{"compound": "NbF5", "space_group": "C2/m", "method": "LAK", "average volume per atom [A^3/atom]": 13.3, "experiment": "volume = 14.72 Å³/atom (diffraction)"}
{"compound": "TaGa3Ca3Si2O14", "space_group": "P321", "method": "RPBE", "average volume per atom [A^3/atom]": 13.2, "experiment": "volume = 12.35 Å³/atom (diffraction)"}
{"compound": "BiTaO4", "space_group": "Pnna", "method": "r2SCANh", "average volume per atom [A^3/atom]": 13.8, "experiment": "volume = 13.72 Å³/atom (diffraction)"}
{"compound": "Tl2Te", "space_group": "C2/c", "method": "r2SCAN+D3", "average volume per atom [A^3/atom]": 33.5, "experiment": "volume = 32.68 Å³/atom (293 K, diffraction)"}
{"compound": "CdBi2S4", "space_group": "C2/m", "method": "r2SCAN", "average volume per atom [A^3/atom]": 25.1}
{"compound": "hcp Sc", "space_group": "P63/mmc", "method": "MS2", "average volume per atom [A^3/atom]": 24.8, "experiment": "volume = 25.00 Å³/atom (diffraction)"}
{"compound": "hexagonal close-packed Os", "method": "OFR2", "average volume per atom [A^3/atom]": 13.9, "experiment": "volume = 13.99 Å³/atom (diffraction)"}
{"compound": "double perovskite EuBa2SbO6", "method": "r2SCAN0", "average volume per atom [A^3/atom]": 15.2, "experiment": "volume = 15.29 Å³/atom (diffraction)"}
{"compound": "AlHfAu2", "space_group": "Fm-3m", "method": "rev-vdW-DF2", "average volume per atom [A^3/atom]": 17.8}
{"compound": "wurtzite-stannite CdCu2GeS4", "space_group": "Pmn21", "method": "RPBE", "average volume per atom [A^3/atom]": 21.2, "experiment": "volume = 19.85 Å³/atom (diffraction)"}
{"compound": "blythite (Mn5Si3O12)", "method": "r2SCAN+D3", "remark": "D3 may have made this false", "average volume per atom [A^3/atom]": 10.2, "experiment": "volume = 10.40 Å³/atom (diffraction)"}
{"compound": "CuBiOSe", "space_group": "P4/nmm", "method": "HSE06", "average volume per atom [A^3/atom]": 17.3}
{"compound": "C11b WSi2", "method": "r2SCAN0", "average volume per atom [A^3/atom]": 13.2, "experiment": "volume = 13.48 Å³/atom (diffraction)"}
{"compound": "BeI2", "space_group": "I41/acd", "method": "HSE06", "remark": "it relaxed far from the starting structure", "average volume per atom [A^3/atom]": 37.7, "experiment": "volume = 33.01 Å³/atom (diffraction)"}
{"compound": "Er", "space_group": "P63/mmc", "method": "rev-vdW-DF2", "average volume per atom [A^3/atom]": 29.7, "experiment": "volume = 30.50 Å³/atom (43 K, diffraction)"}
{"compound": "BeAlSiO5H", "space_group": "P21/c", "system": "geometry: r2SCAN", "method": "AFQMC", "remark": "in a supercell of 36 atoms, carried to the infinite crystal by the RPA", "average volume per atom [A^3/atom]": 8.7, "experiment": "volume = 8.67 Å³/atom (diffraction)"}
{"compound": "rock-salt YSb", "method": "MS2", "average volume per atom [A^3/atom]": 29.4, "experiment": "volume = 29.28 Å³/atom (diffraction)"}
{"compound": "VAgCs2S4", "space_group": "Fddd", "method": "revTPSS", "average volume per atom [A^3/atom]": 31.7, "experiment": "volume = 30.87 Å³/atom (diffraction)"}
{"compound": "chalcopyrite CuTlSe2", "method": "MS2", "average volume per atom [A^3/atom]": 25.4, "experiment": "volume = 24.81 Å³/atom (diffraction)"}
{"compound": "pseudobrookite-type Ti2MgO5", "method": "MACE-MPA-0 (a learned potential that was trained on PBE), at its own relaxed structure and not DFT's", "average volume per atom [A^3/atom]": 11.7, "experiment": "volume = 11.37 Å³/atom (diffraction)"}
{"compound": "Ta2K3AsS11", "space_group": "Cc", "method": "rev-vdW-DF2", "average volume per atom [A^3/atom]": 24.4, "experiment": "volume = 24.22 Å³/atom (100 K, diffraction)"}
{"compound": "anosovite-type Ta3N5", "method": "r2SCANh", "average volume per atom [A^3/atom]": 12.7, "experiment": "volume = 12.73 Å³/atom (diffraction)"}
{"compound": "post-perovskite IrCaO3", "method": "LDA", "average volume per atom [A^3/atom]": 10.8, "experiment": "volume = 11.34 Å³/atom (diffraction)"}
{"compound": "ZrSi2", "space_group": "Cmcm", "method": "optB86b-vdW", "average volume per atom [A^3/atom]": 16.7, "experiment": "volume = 16.79 Å³/atom (diffraction)"}
{"compound": "CrB-type NiZr", "method": "vdW-DF2", "average volume per atom [A^3/atom]": 17.9, "experiment": "volume = 16.65 Å³/atom (diffraction)"}
{"compound": "La10OSe14", "space_group": "I41/acd", "method": "BEEF-vdW", "average volume per atom [A^3/atom]": 27.6, "experiment": "volume = 26.70 Å³/atom (293 K, diffraction)"}
{"compound": "CdNa2Ge2S6", "space_group": "Cc", "method": "revPBE+D3", "average volume per atom [A^3/atom]": 23.1, "experiment": "volume = 23.99 Å³/atom (296 K, diffraction)"}
{"compound": "CuLaOS", "space_group": "P4/nmm", "method": "RPBE", "average volume per atom [A^3/atom]": 17.7, "experiment": "volume = 17.00 Å³/atom (diffraction)"}
{"compound": "Mg7Si4O14(OH)2", "space_group": "C2", "method": "r2SCANh", "average volume per atom [A^3/atom]": 9.2, "experiment": "Mg7Si4O14(OH)2 (Pmma): volume = 9.28 Å³/atom (diffraction)"}
{"compound": "aragonite CaCO3", "method": "HSE06", "average volume per atom [A^3/atom]": 11.4, "experiment": "volume = 11.36 Å³/atom (diffraction)"}
{"compound": "Bi2WO6", "space_group": "Pca21", "method": "r2SCAN", "average volume per atom [A^3/atom]": 13.9, "experiment": "volume = 13.53 Å³/atom (296 K, diffraction)"}
{"compound": "AlZr3", "space_group": "Pm-3m", "method": "B3LYP", "average volume per atom [A^3/atom]": 21.4, "experiment": "volume = 21.18 Å³/atom (diffraction)"}